Calculated properties

Calculations on Ge2TeSe [R-3m] with DFT-r2SCAN yield a bulk modulus of 57 GPa. When Ge2TeSe (alloy, R3m) is measured, the bulk modulus is 43 GPa (synchrotron powder XRD in a diamond anvil cell).

Calculations on Pt5B2(112) [C2/m] with DFT-r2SCAN yield a work function of 5.27 eV.

With DFT-r2SCAN, we obtain for RuNd2C4 [Ibam] (remark: 4f moments left out) a net magnetic moment of 0.00 μB per atom.

Calculations on the (01-15) surface of Li2ZrWO6 [R3] with DFT-r2SCAN yield a surface energy of 1.33 J/m².

Calculations on ScAgSe2 [P2_12_12_1] with DFT-r2SCAN yield a lattice thermal conductivity along a at 300 K by the Boltzmann equation in r2SCAN of 0.91 W/(m K), a lattice thermal conductivity along b at 300 K by the Boltzmann equation in r2SCAN of 0.63 W/(m K), a lattice thermal conductivity along c at 300 K by the Boltzmann equation in r2SCAN of 0.85 W/(m K), a free path beyond which half of the heat is carried at 300 K by the Boltzmann equation in r2SCAN of 6.2 nm, a mean lattice thermal conductivity with one isotope of each element at 300 K by the Boltzmann equation in r2SCAN of 0.80 W/(m K) and a share of the heat-carrying phonons' scattering that is by four-phonon collisions at 300 K by the Boltzmann equation in r2SCAN of 15.8 %.

Calculations on AgMoO6As(011) [P2_12_12_1] with DFT-r2SCAN yield a surface energy of 0.37 J/m².

With DFT-r2SCAN, we obtain for Al6MoTi(113) [P4/mmm] a surface energy of 1.80 J/m².

With r2SCAN+rVV10, we obtain for BeZn3S4 [R3m] a lattice thermal conductivity along a at 300 K by the Boltzmann equation in r2SCAN of 21.20 W/(m K), a lattice thermal conductivity along b at 300 K by the Boltzmann equation in r2SCAN of 21.20 W/(m K), a lattice thermal conductivity along c at 300 K by the Boltzmann equation in r2SCAN of 17.75 W/(m K), a free path beyond which half of the heat is carried at 300 K by the Boltzmann equation in r2SCAN of 172.6 nm, a mean lattice thermal conductivity with one isotope of each element at 300 K by the Boltzmann equation in r2SCAN of 21.55 W/(m K) and a share of the heat-carrying phonons' scattering that is by four-phonon collisions at 300 K by the Boltzmann equation in r2SCAN of 12.3 %.

With DFT-r2SCAN, we obtain for Al3Mn4 [C2/m] a formation energy of -0.17 eV per atom.

With phonons at Γ and the response to a field (r2SCAN), we obtain for hexagonal Na3P [P6_3/mmc] a static permittivity, as AMSET was given it of 12.3 and a polar phonon's effective energy of 29 meV.

With DFT-r2SCAN, we obtain for AlNi2Sc6 [Immm] a bulk modulus of 80 GPa.

With Kwant, on bands from HSE06 with spin-orbit coupling, we obtain for AcN [P6_3mc] (donors: 5, acceptors: 5, bias: 0.97) (remark: or more, for an indirect gap, without phonons) a tunnelling resistance at zero bias of 5 log₁₀ of Ω cm².

With G0W0 from r2SCAN, with spin-orbit coupling where it matters, at 300 K, we obtain for SnZr3O8 [P1] (start: r²SCAN, carriers: holes) a density-of-states mass of the holes by G0W0 of 5.87 mₑ.

Calculations on Co6Pa2C [Fm-3m] with DFT-r2SCAN yield a density of 12.23 g/cm³, an energy above competing phases of 77 meV/atom, a cohesive energy of 5.55 eV/atom and a states at Fermi level of 0.28 per eV per atom.

With DFT-r2SCAN, we obtain for the (111) surface of GdPd [Cmcm] a surface energy of 1.04 J/m².

With r2SCAN, at 300 K with vibrations, we obtain for NiCoU [Imma] a volume at 300 K with vibrations by r2SCAN of 14.27 Å³ per atom.